DFT (r2SCAN) predicts that Sr3CuAg2As3 (R32) (-1% biaxial strain in the (10-10) plane) (remark: without LO-TO splitting) has a highest zone-center phonon frequency of 221 cm-1.

DFT (PBEsol) predicts that MgGa2SiN4 (I-42m) (remark: without LO-TO splitting) has a highest zone-center phonon frequency of 794 cm-1.

HSE03 predicts that YB (R-3m) (remark: without LO-TO splitting) has a highest zone-center phonon frequency of 663 cm-1.

DFT (PBEsol) predicts that YRh2Sn (I4/mmm) (remark: without LO-TO splitting) has a highest zone-center phonon frequency of 213 cm-1.

SevenNet-l3i5+D3(BJ) (machine-learned potential) gives Na3LiSe2 (P-4m2) (remark: without LO-TO splitting) a highest zone-center phonon frequency of 273 cm-1.

DFT (PBEsol) gives Zr2Mo3N5 (P-6m2) (remark: without LO-TO splitting) a highest zone-center phonon frequency of 593 cm-1.

DFT (r2SCAN) predicts that Ca4OS3 (Pmn21) (+1.2% shear strain between [100] and [010]) (remark: without LO-TO splitting) has a highest zone-center phonon frequency of 380 cm-1.

HSEsol gives LaRh2P2 (I4/mmm) (remark: without LO-TO splitting) a highest zone-center phonon frequency of 381 cm-1.

hybrid DFT (HSE06) gives Ca3MgCu2 (P4/mmm) (-1% biaxial strain in the (100) plane) (remark: without LO-TO splitting) a highest zone-center phonon frequency of 201 cm-1.

PET-OMat-S (machine-learned potential) predicts that α-WO3 (P4/nmm) (+4.5% shear strain between [001] and [110]) (remark: without LO-TO splitting) has a highest zone-center phonon frequency of 982 cm-1.

DFT (PBEsol) predicts that Mo3WO12 (Cm) (+2.4% biaxial strain in the (001) plane) (remark: without LO-TO splitting) has a highest zone-center phonon frequency of 1000 cm-1.

DFT (PBEsol) gives rutile HfO2 (remark: without LO-TO splitting) a highest zone-center phonon frequency of 799 cm-1. When HfO2 (P21/c) is measured, the highest zone-centre phonon is 773 cm⁻¹ (Raman scattering).